MACE-MPA-0 (machine-learned potential) gives LaTiNS2 (I212121) a volume of 18 Å³ per atom. PET-OMat-S (machine-learned potential) predicts that HfMoTi2O8 (Cmm2) has a volume of 12 Å³ per atom. DFT (LDA) predicts that monoclinic CdSnCl4 (C2/m) has a volume of 25 Å³ per atom. DFT (LDA) predicts that SrCaRu2O6 (I-42m) (-1% uniaxial strain along [100]) has a volume of 11 Å³ per atom. DFT-PBEsol gives cubic GaP a volume of 20 Å³ per atom. When GaP (F-43m) is measured, the volume is 20.24 Å³/atom (diffraction). DFT-PBEsol gives rhombohedral Y2InGaO6 (R3) a volume of 13 Å³ per atom. PBE+U predicts that orthorhombic NaLi2VF8 (Cmcm) has a volume of 14 Å³ per atom. MACE-MPA-0 (machine-learned potential) predicts that orthorhombic Y2Zr3Al3 (Amm2) (remark: doubtful: it relaxed to a cell whose proportions differ from the given one's by over 8%) has a volume of 22 Å³ per atom. DFT-PBE predicts that Ba2LuNbO6 (Fm-3m) has a volume of 15 Å³ per atom. DFT-PBEsol gives 4H-SiC (at 6 GPa) a volume of 10 Å³ per atom. As measured, SiC (24-layer polytype, R3m) at ambient pressure has a volume of 10.37 Å³/atom (diffraction). PET-OMat-S (machine-learned potential) predicts that tetragonal MgCd2ZnSe4 (I-4) (+1.2% biaxial strain in the (001) plane) has a volume of 28 Å³ per atom. DFT-PBEsol predicts that Sr5Si3 (I4/mcm) has a volume of 31 Å³ per atom. Experiment gives it a volume of 32.17 Å³/atom (298 K, diffraction). EAM (force field) gives monoclinic CoNi2Cu3 (Cm) a volume of 12 Å³ per atom. DFT-PBE predicts that B1 CaO (+1% biaxial strain in the (001) plane) has a volume of 14 Å³ per atom. Experimentally, unstrained CaO (Fm-3m) has a volume of 13.97 Å³/atom (293 K, diffraction). DFT-PBEsol predicts that CuPt-ordered In2PAs (R3m) has a volume of 27 Å³ per atom. PET-OMAD-S (machine-learned potential) gives Y3In3AlGaN8 (Cm) a volume of 12 Å³ per atom. DFT (LDA) predicts that trigonal TiAsCl (P3m1) (+1% biaxial strain in the (0001) plane) has a volume of 20 Å³ per atom. DFT-PBEsol predicts that tetragonal Zr2N2O (I4/mmm) has a volume of 18 Å³ per atom. SevenNet-0+D3(BJ) (machine-learned potential) predicts that tetragonal RbCuO (I4/mmm) has a volume of 21 Å³ per atom. When it is measured, the volume is 22.04 Å³/atom (diffraction). PBE+U predicts that monoclinic Cs2Mn2ZnO4 (C2/c) has a volume of 18 Å³ per atom. rSCAN predicts that rhombohedral KNbSe3 (R3m) has a volume of 28 Å³ per atom. DFT (LDA) gives trigonal ordered ZnS0.5Se0.5 (P3m1) a volume of 20 Å³ per atom. rVV10 gives CdI2-type TiTe2 a volume of 28 Å³ per atom. As measured, it has a volume of 26.76 Å³/atom (diffraction). MACE-MPA-0 (machine-learned potential) predicts that monoclinic In2GaAlO6 (Cm) (+3% biaxial strain in the (001) plane) has a volume of 13 Å³ per atom.